DFT results

Ru, (0001) biaxial strain, ε = +0.75%
functional: rev-vdW-DF2
remark: without LO-TO splitting
highest zone-center phonon frequency: 263 cm⁻¹

PaYO₄ (I4₁/amd, tetragonal)
functional: DFT-PBEsol
remark: without LO-TO splitting
highest zone-center phonon frequency: 655 cm⁻¹

ZnCd₂MgS₄ (Pm, monoclinic), (001) biaxial strain, ε = +2.4%
functional: r2SCAN+D4
remark: without LO-TO splitting
highest zone-center phonon frequency: 330 cm⁻¹

La2ScAlO6 (P4/mmm)
functional: DFT (LDA)
remark: without LO-TO splitting
highest zone-center phonon frequency: 778 cm⁻¹

beta-InSe
functional: DFT (LDA)
remark: without LO-TO splitting
highest zone-center phonon frequency: 232 cm⁻¹
lab value: highest zone-centre phonon = 227 cm⁻¹ (micro-Raman at room temperature)

Al₂InAsSb₂ (Cm, monoclinic)
functional: PET-MAD-S 1.6 (machine-learned potential)
remark: without LO-TO splitting
highest zone-center phonon frequency: 335 cm⁻¹

InLa₃Si (Pm-3m, cubic)
functional: DFT-PBEsol
remark: without LO-TO splitting
highest zone-center phonon frequency: 293 cm⁻¹

BeLiAs (P4/nmm, tetragonal), (110) biaxial strain, ε = +1.5%
functional: PBEsol+D3(BJ)
remark: without LO-TO splitting
highest zone-center phonon frequency: 580 cm⁻¹